Computed values

Within r2SCAN, Hf3ZrO8 (I-42m, tetragonal) is found to have a lowest optical phonon at the zone centre (negative if imaginary) of 54.79 cm⁻¹, a mean electronic relative permittivity of 4.816, a long-wavelength refractive index (mean over directions) of 2.195 and a birefringence (extraordinary less ordinary index) of -0.115.
CuGa2Te4 (P-42m, tetragonal) was studied in HSE06, where its volume equals 29.6 Å³ per atom.
Within PBEsol, V2TiZr2N5 (R3m, rhombohedral) (+1.5% axial strain along [0001] at fixed cross-section) is found to have a density of states within about 0.2 eV of the Fermi level of 0.507 states/eV per atom, an energy relative to the unstrained cell of 2.952 meV/atom and a uniaxial stress, positive in tension of 6.811 GPa.
MoTa3Co7Cu (P3m1) was studied in r2SCAN, where its net magnetic moment equals 0.86 μB per atom.
Within ωB97X, BaTiAs2O8 (P-3) (+3% biaxial strain in the (0001) plane) is found to have a calculated smallest direct gap of 9.688 eV.
Within G0W0+BSE, MgZn5S4Se2 (P3m1, trigonal) (under 4 GPa pressure) is found to have a refractive index at 589 nm with excitons of 2.425.
Within sX-LDA, LiZn2AlSe4 (I-4, tetragonal) is found to have a calculated band gap of 2.95 eV.
V2NbGa2 (P4/mbm, tetragonal) (-2.4% axial strain along [110] at fixed cross-section) was studied in v2-sregTM, where its density of states within about 0.2 eV of the Fermi level equals 0.486 states/eV per atom.
Within LDA, Zr2TiVS8 (P-3m1, trigonal) (under 2 GPa pressure) is found to have a volume of 17.9 Å³ per atom.
RbMg3CdP3 (Pmm2, orthorhombic) was studied in PBEsol, where its mean electron effective mass equals 0.37 electron masses.
Within PBEsol, In3Al2P3As2 (R3m) (-2.4% biaxial strain in the (0001) plane) is found to have a volume of 23.6 Å³ per atom.
ScIn2YN4 (Pmm2) was studied in SOGGA, where its bulk modulus equals 133 GPa.
In the lab, Pd (Fm-3m) shows a volume of 14.71 Å³/atom (diffraction). Within WC, Pd is found to have a volume of 14.7 Å³ per atom.
Pt2CuAl4 (R-3m, rhombohedral) was studied in vdW-DF, where its density of states within about 0.2 eV of the Fermi level equals 0.307 states/eV per atom.
Within GAM, BaCuTeO6 (P312) is found to have a formation energy of -1.05 eV per atom.
When unstrained C12H10CuN12 (P-1) is measured, the volume is 10.92 Å³/atom (293 K, diffraction). C12H10CuN12 (P-1) (-1.5% biaxial strain in the (001) plane) was studied in rVV10, where its volume equals 10.3 Å³ per atom.
V2GaS4 (I41/amd, tetragonal) (under uniaxial strain of -2% in the [110] direction) was studied in r2SCAN, where its density of states within about 0.4 eV of the Fermi level equals 0.403 states/eV per atom, its largest spin moment on one atom equals 2.049 μB, its energy relative to the unstrained cell equals 2.038 meV/atom and its uniaxial stress, positive in tension equals -1.827 GPa.
Within Hartree-Fock, Al6N2P3As (P3m1, trigonal) (+2% biaxial strain in (0001), no Poisson relaxation) is found to have a calculated band gap of 6.01 eV.
Experimentally, Bi2S3 (Pnma) has an electron mass of 0.76 m_e (polycrystal, 3.4e+19 carriers per cm³, 295 K). Bi2S3 (P31c, trigonal) was studied in r2SCAN+rVV10, where its mean electron effective mass equals 0.25 electron masses.
InAl5PAs5 (Pmm2, orthorhombic) was studied in PBEsol, where its formation energy equals -0.40 eV per atom.
Within AM05, Zr6CSb (R-3) is found to have a formation energy of -0.44 eV per atom.
MoCrSb4 (Cm, monoclinic) ((001) plane strained biaxially by +1.2%) was studied in PBEsol, where its density of states within about 0.4 eV of the Fermi level equals 0.541 states/eV per atom, its largest spin moment on one atom equals 1.985 μB, its energy relative to the unstrained cell equals 3.139 meV/atom and its mean in-plane stress, positive in tension equals 1.964 GPa.
Within GAM, Ni8CuAu3 (P-6m2, hexagonal) (under 1.5 GPa pressure) is found to have a density of states within about 0.4 eV of the Fermi level of 1.504 states/eV per atom, a spin polarisation near the Fermi level of -72.13 % and a largest spin moment on one atom of 0.617 μB.
Within r2SCAN, double perovskite Ba2LuBiO6 is found to have a calculated band gap of 2.28 eV.
Within LDA, 2H-NbS2 (P63/mmc) (+1.5% uniaxial strain along [1-100]) is found to have a density of states within about 0.2 eV of the Fermi level of 0.871 states/eV per atom, an energy relative to the unstrained cell of 2.255 meV/atom and a uniaxial stress, positive in tension of 2.654 GPa.
Within PBEsol, Hf7Mo (P4/mmm) is found to have a lowest optical phonon at the zone centre (negative if imaginary) of 36.73 cm⁻¹.
Within LDA, YSc2GaN4 (Cm, monoclinic) (remark: doubtful: it includes the strain energy of another functional's geometry) is found to have a formation energy of -1.67 eV per atom.
Within vdW-DF, CsMg2Sn2As3 (Pmmm, orthorhombic) is found to have a density of states within about 0.2 eV of the Fermi level of 0.157 states/eV per atom.
C6H16O4P2 (P-1, triclinic) was studied in vdW-DF3-opt1, where its calculated smallest direct gap equals 4.065 eV.
Within WC, Hf4CdGaN2 (P-6m2, hexagonal) is found to have a density of states within about 0.2 eV of the Fermi level of 0.323 states/eV per atom.
Within MS-PBEl, Sr4Cr2C (I41/amd, tetragonal) (remark: not the ground state) is found to have a net magnetic moment of 1.59 μB per atom.
Within HSE06+D3, C7H6ClNO2 (P-1, triclinic) (under 3 GPa pressure) is found to have a calculated smallest direct gap of 4.472 eV.